Computed values

Q: What does PBEsol give for rhombohedral Ge$_4$Si [No. 166] (+1% biaxial strain in the (11-20) plane) (remark: doubtful: the gap is so narrow that the bands may be crossed or inverted)?
A: The computed lowest direct bandgap is 0.026 eV.
In experiments on Si0.2Ge0.8 (hexagonal (lonsdaleite, 2H) random alloy, P63/mmc), the band gap is 0.57 eV (nanostructure, 4 K, photoluminescence).

Q: What does GLLB-SC give for monoclinic FOP [No. 4] (+2.4% uniaxial strain along [001])?
A: The computed lowest direct bandgap is 6.840 eV.

Task: estimate the B3PW91 result for 6H-carborundum [No. 186] (+0.75% shear strain between [1-100] and [11-20]).
Answer: computed lowest direct bandgap 4.592 eV and median optical excitation energy 9.136 eV
In experiments on unstrained SiC (3C, F-43m), the smallest direct gap is 5.8 eV (X5v-X1c critical point transition, assigned with band calculation, reflectivity).

Task: estimate the HSE06+D3(BJ) result for trigonal titanium molybdenum sulfide (TiMo$_2$S$_8$) [No. 164] (at 2 GPa).
Answer: computed lowest direct bandgap 0.397 eV